DFT results

Compound; Symmetry; Case; Method; Remark; Result; lab value
AuTlSe₂; No. 119; -; DFT (LDA); -; "N(E) within ~0.2 eV of E_F 0.648 states/eV per atom; average v_F 4.681 10⁵ m/s"; -
Mg₄ZrSnO₈; No. 10; -; HSE06@PBE; -; calculated E_gap 5.3 eV; -
ordered Sr₀.₅Ca₀.₅ZrO₃; No. 44; -; SevenNet-0+D3(BJ) (machine-learned potential); -; energy difference ΔE with respect to the P4/mmm phase -115.5 meV per atom; -
TaSbO₅; No. 107; at 20 gigapascals; DFT-PBE; -; calculated smallest direct gap 0.865 eV; -
NiMn; P4/mmm; -1.5% uniaxial strain along [001]; DFT (r2SCAN); doubtful; N(E) within ~0.4 eV of E_F 0.651 states/eV per atom; -
TiPdSi; No. 216; -; PET-OMat-S (machine-learned potential); -; "polycrystalline longitudinal sound velocity 6.252 km/s; transverse elastic wave velocity in the polycrystal 3.192 km/s; Debye temperature from elastic wave velocities 415.1 K"; -
LaFeO3; P-3m1; -; DFT-PBEsol; -; total magnetic moment per atom 1.0 μB per atom; LaFeO3 (orthorhombic perovskite, Pnma): saturation moment per atom 0.0088 μB (single crystal, in a saturating field, weak ferromagnetic moment of canted antiferromagnet, bulk)
Sn₂CGe; No. 115; at 6 gigapascals; PBE+D3(BJ)+SOC; -; N(E) within ~0.2 eV of E_F 0.149 states/eV per atom; -
layered perovskite KLaTiO₄; -; +2% biaxial strain parallel to (001); DFT-PBEsol; -; relative change in the (001) interplanar spacing -2.125 %; -
Sc₃NO₃; No. 166; -; MACE-MPA-0 (machine-learned potential); without LO-TO splitting; highest Γ-point phonon frequency 652 1/cm; -
B₁₂PbSi; No. 123; -; hybrid DFT (HSE06); -; calculated smallest direct gap 0.873 eV; -
2H beta-gallium selenide; -; strained +1.12% in shear between [1-100] and [0001]; SCAN; -; harmonic mean of the directional hole effective masses 0.262 m_e; unstrained GaSe (hexagonal, P63/mmc): hole mass 0.8 m_e (in the basal plane)
Sn2Ge3SSe4; Cm; -1% biaxial strain in the (001) plane; DFT (r2SCAN); -; "longest Ge–X distance (X = first-shell neighbor) 3.411 Å; relative change in the (001) interplanar spacing 0.856 %"; -
simple cubic antimony; -; at 0.5 gigapascals; RPBE; -; cell volume per atom 31 Å^3/atom; Sb (Pm-3m) at ambient pressure: volume 31.55 Å³/atom (diffraction)
ordered Ge₀.₁₂₅Si₀.₈₇₅; No. 215; -; DFT-PBE; -; frequency of the lowest Γ-point optical mode (negative values denote imaginary frequencies) 119.1 1/cm; -
cubic strontium titanate; -; uniaxially strained by +1.6% along [110]; PET-MAD-S 1.6 (machine-learned potential); -; "strain energy E_s 2.610 meV per atom; σ (uniaxial, tension positive) 4.355 GPa"; -
HfSi₂C₃; No. 156; -; DFT-PBEsol; -; N(E) within ~0.2 eV of E_F 0.289 states/eV per atom; -
Mg₃STe₂; No. 156; -; DFT-PBEsol; -; calculated smallest direct gap 1.601 eV; -
Ir₂Co₂P; No. 37; -; DFT-PBE; -; total magnetic moment per atom 0.7 μB per atom; -
W₂Ta; No. 164; -; DFT-PBE; -; "mass density 18.16 g/cm³; avg. NN distance r_NN 2.781 Å; a 4.552 Å; lattice constant c 2.797 Å; mean Ta-site bond distance (CN = 8) 2.796 Å"; -
HfMoSe₅; No. 107; at 2 gigapascals; revPBE; -; N(E) within ~0.2 eV of E_F 0.602 states/eV per atom; -
Rb₂VO₃F; No. 62; -; PBE+U; -; total magnetic moment per atom 0.0 μB per atom; -
silica; No. 15; -; mBJ; -; calculated smallest direct gap 8.524 eV; SiO2 (P42/mnm): optical gap 8.75 eV (single crystal, 290 K, optical absorption threshold)
4H-SiC; P63mc; +2% biaxial strain in the (0001) plane, other dimensions held; GFN1-xTB (tight binding); -; m_e* 0.55 m_e; unstrained SiC (4H, P63mc): electron mass 0.4 m_e (per valley with 3 valleys, used for Richardson constant on (0001))
V₃Zn; No. 25; -; DFT-PBEsol; -; "mass density 6.884 g/cm³; a 2.378 Å; cell length b 4.451 Å; lattice constant c 4.972 Å; mean V-site bond distance (CN = 12) 2.668 Å"; -
TiWO5; Pmn21; -; DFT-PBEsol; -; "mass density 5.644 g/cm³; avg. NN distance r_NN 1.814 Å; a 3.791 Å; cell length b 3.852 Å; lattice constant c 12.56 Å; mean Ti-site bond distance (CN = 5) 1.955 Å"; -
CuGaSSe; No. 9; -2.4% biaxial strain parallel to (100); DFT-PBE; -; cell volume per atom 20 Å^3/atom; -
ScIn₂GaO₆; No. 146; +1.5% (0001) biaxial strain, out-of-plane dimension fixed; MACE-MPA-0 (machine-learned potential); -; "strain energy E_s 6.666 meV per atom; direction-averaged in-plane stress σ_ip (positive for tension) 5.750 GPa"; -
TiInN₂; No. 12; -; DFT-PBE; -; "shortest In–neighbor distance in the first coordination shell 2.218 Å; longest In–X distance (X = first-shell neighbor) 2.395 Å"; -
ordered In₀.₇₅Ga₀.₂₅Sb; No. 8; -1.5% biaxial strain parallel to (001); MACE-MPA-0 (machine-learned potential); -; cell volume per atom 34 Å^3/atom; -
ordered Ti₀.₅Hf₀.₅Si; No. 47; -; DFT (LDA); -; "N(E) within ~0.2 eV of E_F 0.484 states/eV per atom; average v_F 4.788 10⁵ m/s"; -
ordered TaWSe₃.₅Te₀.₅; No. 1; uniaxially strained by +0.8% along [001]; r2SCAN+D3(BJ); doubtful: the cells may differ in a second way, such as a distortion that only some of them made, so their differences needn't come from the stated change; "N(E) within ~0.4 eV of E_F 0.441 states/eV per atom; strain energy E_s 0.062 meV per atom"; -